DFT results

compound & space group & system & method & remark & result & measured \\
\hline
Ac2MgSi3O10 & P-1 & - & r²SCAN & - & ρ 6.16 g/cm^3; energy relative to competing phases 113 meV atom⁻¹; E$_{coh}$ 6.46 eV atom⁻¹ & - \\
Zr$_{2}$Ge$_{2}$SbTe & P4mm & - & phonons alone in r2SCAN, at 300 K & - & electron mean free path λ at 300 K (r2SCAN) 9.0 nm & - \\
K$_{2}$TiS$_{3}$ & Cmcm & - & r2SCAN+rVV10 & - & ρ 2.37 g/cm^3; energy relative to competing phases -36 meV atom⁻¹; E$_{coh}$ 4.27 eV atom⁻¹ & - \\
Cs$_{3}$LaCl$_{6}$ & Fm-3m & - & HSE06 & - & calculated VBM–CBM gap 6.08 eV & - \\
HZO & I-4m2 & window: 50 400 & PBEsol & - & frequency of the most intense Raman mode in the 50–400 cm⁻¹ range 125 cm⁻¹; Raman efficiency of the most intense line between 50 and 400 cm⁻¹ 170.5 10⁻⁹ per cm and steradian; differential Raman cross-section per unit volume summed over all non-LO lines between 50 and 400 cm⁻¹ 407.9 10⁻⁹ per cm and steradian; area of the strongest Raman peak at 50–400 cm⁻¹ normalized to the total area above 50 cm⁻¹ (LO phonons omitted) 18 %; ω$_{max}$(Γ) without LO-TO splitting 629 cm⁻¹ & - \\
tin selenohypodiphosphate & R-3 & - & DD-RSH-CAM with spin-orbit coupling & - & calculated DD-RSH-CAM direct–fundamental gap difference E$_{g}$,dir − E$_{g}$ 0.30 eV & - \\
hexagonal magnesium boron nitride & - & - & HSE06 & - & cell volume per atom 12.4 Å^3/atom & volume = 12.46 Å³/atom (diffraction) \\
lithium potassium tungstate & P6$_{3}$ & - & r²SCAN & - & ρ 3.99 g/cm^3; energy relative to competing phases 15 meV atom⁻¹; E$_{coh}$ 5.48 eV atom⁻¹ & - \\
La$_{4}$Si$_{3}$ & I-43d & - & PBEsol, Reuss's bound at 300 K & - & Reuss-averaged bulk modulus at 300 K (PBEsol) 52.7 GPa & - \\
niobium oxide dibromide & C2 & - & r2SCAN+rVV10 with independent particles and HSE06's gap & - & ion-clamped dielectric constant within the independent-particle approximation (IPA) 5.64; theoretical maximum solar cell efficiency for a film 500 nm thick 12.2 %; absorption coefficient at 589 nm 0.99 per μm & - \\
cesium hexachloropalladate(IV) & P-3m1 & - & r2SCAN+rVV10 & - & net spin moment 0.00 μ_B/atom & - \\
delafossite copper tantalum nitride & - & - & r2SCAN with independent particles and HSE06's gap, where absorption reaches 1 per μm & by direct transitions alone, 0.22 eV above the indirect gap & photon energy at which the absorption coefficient reaches 1 μm⁻¹ 1.75 eV & - \\
alpha-magnesium diphosphate & - & - & r²SCAN & - & cell volume per atom 10.9 Å^3/atom & volume = 10.82 Å³/atom (296 K, diffraction) \\
NaSrHg$_{2}$ & P4/mmm & - & r²SCAN & - & net spin moment 0.00 μ_B/atom & - \\
strontium metaniobate & P2$_{1}$/c & - & r²SCAN & - & net spin moment 0.00 μ_B/atom & - \\
Sc$_{2}$H$_{3}$Cl$_{2}$ & R-3m & - & r2SCAN+rVV10, for the best-conducting or the mean polarisation & - & energy ħω_pl of the lowest plasma resonance (highest-conductivity or mean polarisation) 19.68 eV & - \\
Cs$_{2}$RbAlCl$_{6}$ & Fm-3m & - & time-dependent LDA & - & position of the main maximum of −Im(1/ε) in TD-DFT 22.0 eV & - \\
Ba2AlH7 & C2/c & - & G0W0 with spin-orbit coupling & - & calculated VBM–CBM gap 5.05 eV & - \\
Na$_{2}$Sn$_{2}$O$_{3}$ & P1 & - & r²SCAN & - & high-frequency dielectric constant 4.83; minimum optical vibrational frequency 102 cm⁻¹; highest optical phonon frequency for q → 0 including the nonanalytic term 686 cm⁻¹; frequency of Na vibrating in phase with its periodic images 184 cm⁻¹ & - \\
Ti$_{2}$O$_{3}$(C$_{4}$O$_{4}$) & Cmmm & - & r2SCAN+rVV10 & - & ρ 2.64 g/cm^3; energy relative to competing phases 253 meV atom⁻¹; E$_{coh}$ 6.45 eV atom⁻¹ & - \\
CsLaO$_{2}$ & P6$_{3}$/mmc & - & HSE06 & - & calculated smallest direct gap 4.32 eV & - \\
Na$_{2}$AuIn & F-43m & - & a learned potential, on a structure that the potential relaxed and DFT didn't & - & equilibrium volume V$_{0}$ from ML force field relaxation only (no DFT relaxation) 20.96 Å^3/atom; MLIP formation energy (MLIP-relaxed structure, no DFT relaxation) -0.189 eV atom⁻¹; ΔE$_{MLIP}$ vs. competing phases (MLIP-relaxed, not DFT-relaxed) 47 meV atom⁻¹ & - \\
KMn$_{2}$PSe & I4mm & transition: Néel & r2SCAN+rVV10 fit to orders, mean field & - & mean-field Néel temperature T_N from energy mapping 1583 K & - \\
Be3Ti2N4 & P-6m2 & - & r2SCAN+rVV10 & - & smallest principal value of ħω_p 0.61 eV; planar-surface α$_{s}$ 58 %; Q$_{LSP}$ (−ε′/ε″) at 633 nm 0.00; spectral reflectance at 633 nm 43 % & - \\
NaCuGe$_{4}$Te$_{5}$ & I-4 & - & HSE06 & - & calculated smallest direct gap 1.28 eV & - \\
BaCaRh$_{2}$H$_{5}$ & P4/mmm & - & a learned potential, on a structure that the potential relaxed and DFT didn't & - & equilibrium volume V$_{0}$ from ML force field relaxation only (no DFT relaxation) 11.68 Å^3/atom; MLIP formation energy (MLIP-relaxed structure, no DFT relaxation) -0.479 eV atom⁻¹; ΔE$_{MLIP}$ vs. competing phases (MLIP-relaxed, not DFT-relaxed) 67 meV atom⁻¹ & - \\
rock-salt lanthanum monosulfide & Fm-3m & - & r²SCAN & - & line resistivity at 8 nm linewidth and 300 K (square cross-section, r2SCAN) 29.2 micro-ohm cm & - \\
CoNiBeSi & P4/nmm & - & r²SCAN & - & modulus of rigidity (G) 110 GPa; elastic modulus 283 GPa & - \\
Y$_{2}$RuSi$_{3}$ & P6/mmm & - & r2SCAN+rVV10 & - & majority-minus-minority spin polarisation of the current 0.0 %; Fermi velocity (RMS average) 4.00 10⁵ m/s; minimum plasma frequency over all directions 2.52 eV; ρλ product 24.2 10⁻¹⁶ Ω m²; best-axis resistivity scaling figure of merit ρ$_{0}$ × λ 14.6 10⁻¹⁶ Ω m²; highest ρλ among the transport axes 36.2 10⁻¹⁶ Ω m² & - \\
SrLuCu$_{2}$Sb$_{2}$ & P-3m1 & - & r²SCAN & - & ρ 7.50 g/cm^3; energy relative to competing phases 89 meV atom⁻¹; E$_{coh}$ 3.90 eV atom⁻¹; Fermi-level density of states 0.38 per eV per atom & - \\
HoBiHg$_{2}$O$_{6}$ & R-3 & - & r²SCAN & - & ρ 10.22 g/cm^3; energy relative to competing phases 41 meV atom⁻¹ & - \\
TmAg2AsS4 & P2, no. 3 & gap: HSE06, wavelength: 589, thickness: 500 & PBE with independent particles and HSE06's gap, where absorption reaches 1 per μm & by direct transitions alone, 0.96 eV above the indirect gap & photon energy at which the absorption coefficient reaches 1 μm⁻¹ 2.24 eV & - \\